Simulation summary

OFR2 gives La2TaNb3Ir4 (C222) a mean density of states in a window of roughly ±0.4 eV centred on EF of 0.640 states/eV per atom and an E_mix (ref. LaTa2Ir2 and LaNb2Ir2, both I4/mmm) of 0.517 meV/atom.
r2SCAN+D3(BJ) predicts that 1T-VSe2 (P-3m1) has a mean density of states in a window of roughly ±0.4 eV centred on EF of 0.583 states/eV per atom, a spin polarisation in the vicinity of the Fermi level of 78.12 %, a highest zone-center phonon frequency of the computed cell of 316.5 cm^-1 and a largest atomic spin magnetic moment of 1.294 μB.
r2SCAN+D3(BJ)-ATM gives Ca2ZnCd3Ga2Al2 (C2) a mean density of states in a window of roughly ±0.4 eV centred on EF of 0.329 states/eV per atom.
HSE06 predicts that Ir2Co5NiGe4 (Fmm2) (remark: doubtful: the cell isn't fully relaxed) has a mean density of states in a window of roughly ±0.4 eV centred on EF of 0.315 states/eV per atom, a spin polarisation in the vicinity of the Fermi level of -23.23 % and a largest atomic spin magnetic moment of 1.985 μB.
r2SCAN+SOC gives Mg2Sc4Pd3Zn3 (Imm2) a mean density of states in a window of roughly ±0.4 eV centred on EF of 0.545 states/eV per atom.
BEEF-vdW predicts that CuAl2-type FeSn2 (remark: not the ground state) has a mean density of states in a window of roughly ±0.4 eV centred on EF of 0.639 states/eV per atom, a spin polarisation in the vicinity of the Fermi level of -27.10 % and a largest atomic spin magnetic moment of 1.935 μB. In experiments on it, the ordered moment is 1.7 μB (for Fe, 5 K, magnetic structure in MAGNDATA).
r2SCAN predicts that La3YLu2Se3S3 (Cm) has a mean density of states in a window of roughly ±0.4 eV centred on EF of 0.431 states/eV per atom.
vdW-DF3-opt2 gives Au10InSn (C2/m) a mean density of states in a window of roughly ±0.4 eV centred on EF of 0.310 states/eV per atom.
HSE06 gives Ni2Al3 (I4/mmm) a mean density of states in a window of roughly ±0.4 eV centred on EF of 0.199 states/eV per atom.
v2-sregTM predicts that Ge4S3Se3Te2 (P3m1) (on the lattice of Sn4S3Se3Te2) has a mean density of states in a window of roughly ±0.4 eV centred on EF of 0.580 states/eV per atom.
WC predicts that Y6AlGaCN (F-43m) has a mean density of states in a window of roughly ±0.4 eV centred on EF of 0.321 states/eV per atom.
r2SCAN+SOC gives LaHf2Zn3In6 (C2/m) a mean density of states in a window of roughly ±0.4 eV centred on EF of 0.330 states/eV per atom.
HSE06 predicts that Lu2Pt2Ga (C2/m) has a mean density of states in a window of roughly ±0.4 eV centred on EF of 0.449 states/eV per atom.
HSE06 gives CoPtNi2 (F222) a mean density of states in a window of roughly ±0.4 eV centred on EF of 0.322 states/eV per atom, a spin polarisation in the vicinity of the Fermi level of -41.20 % and a largest atomic spin magnetic moment of 2.331 μB.
HSE12s predicts that Hf2NiGa3 (R-3m) has a mean density of states in a window of roughly ±0.4 eV centred on EF of 0.565 states/eV per atom.
optB86b-vdW predicts that Ni10SnSb (C2/m) has a mean density of states in a window of roughly ±0.4 eV centred on EF of 1.379 states/eV per atom.